DFT results

Crystal & Space group & Case & Functional & Remark & Result & experiment \\
\hline
Pb₂HfRuO₆ & #123 & - & DFT (PBE) & - & formation energy -1.8 eV/atom & - \\
LaFeSi & P4/nmm & - & MACE-MPA-0 (machine-learned potential) & - & volume 20 Å³/atom & - \\
Ge$_2$Sc$_2$S$_5$ & P-3m1, #164 & - & HSE06 hybrid DFT & - & theoretical band gap 1.4 eV & - \\
SiGe & P3m1 & neutral Cu interstitial, 32-atom cell & DFT (PBEsol) & - & largest shift of a host atom 0.152 Å & - \\
Ti2CSi & Imm2 & - & PET-OMAD-S (machine-learned potential) & - & lowest optical phonon at the zone centre (negative if imaginary) 266.6 cm⁻¹ & - \\
ordered Zn$_{0.5}$Cd$_{0.5}$Se & R3m, #160 & neutral Zn vacancy defect, relative to the pure elements, supercell of 28 atoms & DFT (PBE) & doubtful: it includes the strain energy of another functional's geometry & formation energy 3.0 eV & - \\
ordered PtS$_{0.5}$Se$_{1.5}$ & P3m1, #156 & substitutional Cl on the S site, site fraction 1/4 & PBE+D3(BJ) & - & substitution energy 0.5 eV & - \\
w-BN & P63mc & (11-20) surface, 5.1 Å film & HSE06@PBE & - & theoretical band gap 5.4 eV & bulk BN (phase not stated): band gap 6.4 eV (300 K, indirect) \\
CoCuAl & F-43m, #216 & (110) surface plane, 9.7 Å thick layer & WC & doubtful: the run may have ended in a false, metastable or unconverged electronic or spin state & net magnetic moment 0.1 μB/atom & - \\
B$_2$AlAsSb$_2$ & P3m1, #156 & substitutional Sn on the Sb site (4-fold site), site fraction 1/8 & mBJ & - & theoretical widest gap near the Fermi level 0.835 eV; theoretical gap between filled and empty levels 0.000 eV & - \\
TiSi & - & (100) film, about 11 Å thick, with Hf for the outermost Ti & DFT (PBEsol) & - & mean distance to the nearest neighbour 2.648 Å; height between the outermost atoms 9.386 Å; distance from a replaced site to the nearest atom of the rest of the film 2.718 Å & - \\
ScInAl$_2$O$_6$ & R3, #146 & - & r2SCAN meta-GGA & - & volume 10 Å³/atom & - \\
BeIBr & Ima2 & - & r2SCAN+D3(BJ) & - & volume 31 Å³/atom & - \\
ordered InSe$_{0.5}$S$_{0.5}$ & Pmn2$_1$, #31 & (100) surface plane, 8.1 Å thick layer & DFT (PBEsol) & - & electron affinity 4.5 eV & - \\
ordered AlP$_{0.5}$As$_{0.5}$ & R3m, #160 & (11-20) surface plane, 9.9 Å thick layer & HSEsol & - & theoretical smallest direct gap 1.931 eV & - \\
YAlO$_3$ & R32, #155 & substitutional Ge on the Al site, site fraction 1/8 & r2SCAN+D3(BJ)-ATM & - & net spin moment of the cell 1 μB; largest spin moment on one atom 0.187 μB & - \\
defect chalcopyrite ZnGa2S4 & I-4 & Cd substituting for Ga (site 1 of 2), 1 in 10 & DFT (PBE) & - & theoretical widest gap near the Fermi level 2.170 eV; theoretical gap between filled and empty levels 0.000 eV & - \\
Zr3CN2 & P-3m1 & Cl substituting for N, 1 in 8 & DFT (PBEsol) & - & density of states within about 0.4 eV of the Fermi level 0.295 states/eV per atom & - \\
WMo$_5$ & P2/m, #10 & (100) surface plane, 5.4 Å thick layer & r2SCAN meta-GGA & - & surface energy 3.4 J/m2 & - \\
SrPbTe$_2$ & R-3m, #166 & (11-20) surface plane, 9.4 Å thick layer & DFT (PBE) & - & ionization energy 4.6 eV & - \\
Al$_3$InSbAs$_3$ & R3m, #160 & - & DFT (PBE) & doubtful & static dielectric constant 15 & - \\
TaInS$_2$ & P-6m2, #187 & - & DFT (PBE) & - & formation energy -0.9 eV/atom & - \\
ordered In$_{0.5}$Ga$_{0.5}$Se & P3m1, #156 & 2D sheet, thickness 1 layer & r2SCAN+D3(BJ) & doubtful & ionization energy 6.3 eV & - \\
rocksalt SrO & Fm-3m, #225 & substitutional Ag on the Sr site, doped with 12.5% silver & WC & doubtful & net spin moment of the cell 0.168 μB; largest spin moment on one atom 0.039 μB & - \\
TiCrH & Amm2, #38 & (110) surface plane, 7.5 Å thick layer & DFT (PBEsol) & doubtful & work function 3.6 eV & - \\
ordered Sc$_{0.5}$In$_{0.5}$N & R-3m, #166 & (11-20) surface plane, 11.5 Å thick layer & DFT (PBE) & - & ionization energy 4.1 eV & - \\
ZrSe$_2$ & P2$_1$/c, #14 & (100) surface plane, 12.8 Å thick layer & HSE06 hybrid DFT & - & electron affinity 5.0 eV & ZrSe2 (P-3m1): electron affinity 5.02 eV ((001) face, photoemission threshold minus known band gap) \\
Ge3Si3N8 & P-6 & neutral Si-on-Ge antisite, 28-atom cell, from the pure elements & MACE-MPA-0 (machine-learned potential) & - & formation energy -2.4 eV & - \\
fluorite-type SrF$_2$ & - & (311) surface plane, 13.9 Å thick layer & DFT (PBEsol) & doubtful: the cell's symmetry or starting geometry may have kept it from a lower structure & theoretical band gap 5.4 eV & - \\
In$_5$GaAl$_4$P$_4$As$_6$ & Pm, #6 & - & PET-OMAD-S (machine-learned potential) & - & bulk modulus 64 GPa & - \\
Al$_2$InGaO$_6$ & R3, #146 & - & DFT (PBEsol) & doubtful: it includes the strain energy of another functional's geometry & energy of mixing from In3GaO6 and Al3GaO6 in the R3 structure 24.29 meV/atom & - \\
ordered Ge$_{0.125}$Si$_{0.875}$ & R3, #146 & - & DFT (PBEsol) & - & density of states within about 0.4 eV of the Fermi level 0.142 states/eV per atom & - \\